Simulation summary

We ran SevenNet-0 (machine-learned potential) on Ta<sub>2</sub>NbN<sub>3</sub> (P3) (remark: without LO-TO splitting) and found that its highest Γ-point phonon frequency is 615 cm-1.
We ran PW91 on ZrPtSi<sub>2</sub> (Pmn2<sub>1</sub>) ((001) biaxial strain, ε = +3%) and found that its density of electronic states g(E) within roughly 0.2 eV on either side of the Fermi level is 0.301 states/eV per atom.
We ran GGA-PBE on Sc<sub>2</sub>H<sub>3</sub>P<sub>3</sub>O<sub>9</sub> (P6<sub>3</sub>/m) ((0001) biaxial strain, ε = +0.75%) and found that its perpendicular strain ε<sub>⊥</sub> along the (0001) normal is -0.155 %.
When HfZr<sub>2</sub>CN<sub>2</sub> (C2/m) ((001) biaxial strain, ε = +1%) is calculated with r²SCAN, the calculated bandgap energy is 0.0 eV.
We ran r²SCAN on VTiC<sub>2</sub> (P-6m2) and found that its E<sub>f</sub> is -0.7 eV atom⁻¹.
We ran r²SCAN on HfZrMo<sub>4</sub>N<sub>6</sub> (P312) (+1% biaxial strain in (0001), no Poisson relaxation) and found that its ⟨d<sub>NN</sub>⟩ is 2.211 Å, its min. Zr–1NN distance is 2.267 Å and its maximum first-shell Zr–neighbour separation r<sub>max</sub> is 2.267 Å.
When Sr<sub>2</sub>HfSnO<sub>6</sub> (I4/m) ((001) biaxial strain, ε = -3%) is calculated with MACE-MPA-0 (machine-learned potential), the energy relative to the unstrained structure is 22.83 meV per atom and the mean in-plane stress σ<sub>∥</sub> (positive = tensile) is -9.296 GPa.
We ran r²SCAN on Zn<sub>5</sub>C<sub>2</sub>Te (P-62m) ((0001) biaxial strain, ε = -3%) and found that its energy relative to the unstrained structure is 19.00 meV per atom and its mean in-plane stress σ<sub>∥</sub> (positive = tensile) is -5.806 GPa.
We ran GGA-PBE on a two-dimensional (2D) nanosheet of GeBi<sub>2</sub>SeTe<sub>3</sub> and found that its effective mass of electrons is 0.10 mₑ.
When NbMoN<sub>2</sub> (P6<sub>3</sub>/mmc) is calculated with r²SCAN, the density of electronic states g(E) within roughly 0.2 eV on either side of the Fermi level is 0.312 states/eV per atom.
When CaZnGeBi2 (P-6m2) is calculated with SevenNet-l3i5 (machine-learned potential) (remark: doubtful: it includes the strain energy of another functional's geometry), the E<sub>f</sub> is -0.1 eV atom⁻¹.
When Fe (Fm-3m) is calculated with WC+SOC (remark: doubtful), the density of electronic states g(E) within roughly 0.2 eV on either side of the Fermi level is 1.620 states/eV per atom and the ⟨v<sub>F</sub>⟩ is 3.707 10⁵ m/s.
When beta-TeO<sub>3</sub> (P = 15 GPa) is calculated with GGA-PBE (remark: without LO-TO splitting), the highest Γ-point phonon frequency is 829 cm-1.
We ran PET-OMAD-S (machine-learned potential) on Pb<sub>3</sub>Si<sub>3</sub>N<sub>8</sub> (P-6) and found that its cell volume per atom is 14 Å³ per atom.
We ran GGA-PBEsol on Fe<sub>2</sub>CoPd<sub>3</sub>Ni<sub>2</sub> (Amm2) and found that its lattice parameter a is 3.670 Å, its unit-cell edge length b is 7.321 Å, its unit-cell edge length c is 7.362 Å, its ρ is 10.20 g/cc and its ⟨d<sub>NN</sub>⟩ is 2.552 Å.
We ran GGA-PBEsol on D023 HfAl<sub>3</sub> (uniaxial strain ∥ [001]: +2%) and found that its ⟨ε<sub>⊥</sub>⟩ is -0.346 %.
When CO<sub>2</sub> (P6<sub>2</sub>22) is calculated with GGA-PBE, the calculated bandgap energy is 6.0 eV.
We ran GGA-PBE on SnGe4Te5 (Cm) and found that its calculated smallest direct gap is 0.493 eV.
When HfTe2 (P-3m1) (+2.4% uniaxial strain along [0001]) is calculated with rev-vdW-DF2, the density of electronic states g(E) within roughly 0.2 eV on either side of the Fermi level is 0.244 states/eV per atom, the ⟨v<sub>F</sub>⟩ is 4.361 10⁵ m/s, the energy relative to the unstrained structure is 1.552 meV per atom and the uniaxial stress (tension positive) is 0.645 GPa.
We ran EAM (force field) on B2 PtTi (remark: doubtful: the cell is unstable against strain in DFT) and found that its G<sub>VRH</sub> is 27.62 GPa, its Hill-averaged Young's modulus is 78.60 GPa, its C11 is 173.5 GPa, its C12 is 167.7 GPa and its C44 is 78.65 GPa.
We ran optB86b-vdW on NaLiO2 (P63/mmc) and found that its effective mass of electrons is 1.24 mₑ.
When InGaSSe (P-6m2) is calculated with HSE06@PBE, the calculated smallest direct gap is 1.354 eV.
When body-centered cubic Ag is calculated with PET-OMAD-S (machine-learned potential), the cell volume per atom is 17 Å³ per atom. As measured, Ag (Fm-3m) has a volume of 17.05 Å³/atom (293 K, diffraction).
We ran HSE on YScGaN<sub>3</sub> (P3m1) (with the lattice vectors of YScInN<sub>3</sub>) and found that its calculated bandgap energy is 2.0 eV.